DFT results

tungsten mononitride (P6_3/mmc, no. 194)
functional: GGA-PBE
V/N: 10.2 Å³ per atom
measured: WN (P-6m2): volume 10.23 Å³/atom (diffraction)

rocksalt strontium selenide
functional: PET-MAD-S 1.6+D3(BJ) (machine-learned potential)
V/N: 30.3 Å³ per atom
measured: volume 30.23 Å³/atom (diffraction)

ordered Si0.5Ge0.5 (Pmma, no. 51), (4,4) superlattice
functional: LAK
V/N: 22.2 Å³ per atom

NbWMo6 (Pmmm), 1 + 1 superlattice
functional: GGA-PBE
V/N: 16.0 Å³ per atom

Al4Ni3CoSi4 (P2_1/m, no. 11), (4,4) superlattice
functional: DFT-LDA
V/N: 13.5 Å³ per atom

Al2In2PNSb2 (P3m1, no. 156), (1,1) superlattice
functional: SevenNet-0 (machine-learned potential)
V/N: 25.4 Å³ per atom

Ti2MoWCN (Pmm2), 2 + 2 superlattice
functional: r²SCAN
V/N: 12.6 Å³ per atom

ordered PtGe0.5Si0.5 (Pmc2_1, no. 26)
functional: MACE-MPA-0 (machine-learned potential)
V/N: 16.0 Å³ per atom

Cu (Fm-3m)
functional: GGA-PBE
V/N: 12.1 Å³ per atom
measured: volume 11.81 Å³/atom (diffraction)

Mg3Sb2As2P2 (P-42m, no. 111), (2,2) superlattice
functional: r²SCAN
V/N: 26.7 Å³ per atom

InAlGa2N2As2 (P3m1, no. 156), (2,2) superlattice
functional: GGA-PBE
V/N: 18.4 Å³ per atom

BAlAs2 (P3m1)
functional: GGA-PBEsol
V/N: 18.0 Å³ per atom

NiIrRu2 (I4/mmm, no. 139)
functional: MACE-MPA-0 (machine-learned potential)
V/N: 13.4 Å³ per atom

MoWSeSTe2 (P3m1, no. 156), (2,2) superlattice
functional: DFT-LDA
V/N: 20.7 Å³ per atom

MoWS2TeSe (P3m1, no. 156), (1,1) superlattice
functional: PBE+D3(BJ)
V/N: 19.4 Å³ per atom

Ti2Cr2CN3 (Cmm2), 2 + 2 superlattice
functional: MACE-MPA-0 (machine-learned potential)
V/N: 8.8 Å³ per atom